DFT results

Within HSE06, In4BaAs2 [#12] is found to have a computed bandgap of 0.00 eV.

Within BLYP, Pt7In [Fm-3m] is found to have a computed bandgap of 0.00 eV.

CoSb2-type iridium dinitride (uniaxial [010] strain of +1%, laterally clamped) was studied in HSE12s, where its computed bandgap equals 1.05 eV.

Within HSE06+D3(BJ), TiS2 (titanium disulphide) [#166] (under 4 GPa pressure) (remark: doubtful) is found to have a computed bandgap of 0.37 eV. As measured, TiS2 (C6, P-3m1) at ambient pressure has an optical gap of 0.7 eV (298 K, Ti1+xS2, x near 0).

Within PBEsol, IrMo3 [#156] is found to have a computed bandgap of 0.00 eV. In the lab, IrMo3 (Pm-3n) shows a band gap of 0 eV (a metal, no gap).

C6H16CoN10O8 [P-1] (+2.4% biaxial strain in the (001) plane) was studied in rVV10, where its computed bandgap equals 0.92 eV.

Within PBE0@PBE, InF3 (indium trifluoride) [#167] is found to have a computed bandgap of 7.11 eV. In the lab, it shows a band gap of 8.2 eV.

Al3Ni2Ru [#164] was studied in vdW-DF-cx, where its computed bandgap equals 0.00 eV.

Within LDA, Al3Mo2 [#139] (under 3 GPa pressure) is found to have a computed bandgap of 0.00 eV.

GaIn3As4 [#139] (biaxially strained by +0.8% in the (001) plane) was studied in BEEF-vdW, where its computed bandgap equals 0.00 eV. Experiment gives unstrained GaIn3As4 (alloy, F-43m) a band gap of 0.57 eV (13 K, photoluminescence).

Within HSE06, Rb2SeI6 [#225] is found to have a computed bandgap of 1.61 eV.

In2Te3 (indium sesquitelluride) [#42] was studied in HSE06+D3(BJ), where its computed bandgap equals 0.30 eV. As measured, In2Te3 (defect zincblende, F-43m) has a band gap of 1.12 eV.

Within HSE06, AlInSb2 [#160] (biaxially strained by -1% in the (0001) plane) is found to have a computed bandgap of 1.01 eV.

Ga2Se2Te [I41md] was studied in DD-PBE0, where its computed bandgap equals 2.60 eV.

CdI2-type zirconium(IV) telluride (uniaxial strain ε = +1.6% along [1-100]) was studied in MN15-L, where its computed bandgap equals 0.00 eV.

In3AgAu2Ca3 [#189] was studied in SG4, where its computed bandgap equals 0.00 eV.

NbS2 (niobium(IV) sulfide) [#160] was studied in GFN1-xTB (tight binding) (remark: doubtful: it relaxed to a cell whose proportions differ from the given one's by over 8%), where its computed bandgap equals 0.00 eV. In experiments on NbS2 (phase not stated), the band gap is 0 eV (a metal, no gap).

Pb3STe2 [#71] (biaxially strained by -1.5% in the (010) plane) was studied in GLLB-SC, where its computed bandgap equals 1.08 eV.

La4SiGeBr4 [#10] (shear strain of +3.6% between the [100] and [010] directions) was studied in HSE06+D3, where its computed bandgap equals 0.60 eV.

Within EV93, Ni3Pt4Mn2Fe3 [#10] (remark: not the ground state) is found to have a computed bandgap of 0.00 eV.

BaMnOsO6 [P312] was studied in HSE06 (remark: doubtful: the run may have ended in a false, metastable or unconverged electronic or spin state), where its computed bandgap equals 0.00 eV.

IrSb [#194] was studied in LDA, where its computed bandgap equals 0.00 eV.

Cs3PSeS2 [#8] (Cm chemical order, 67% hetero-pairs) was studied in LDA, where its computed bandgap equals 2.08 eV.

Within PBEsol, ZrFeCoSi [P4222] (on the lattice of TiFeCoSi) is found to have a computed bandgap of 0.00 eV.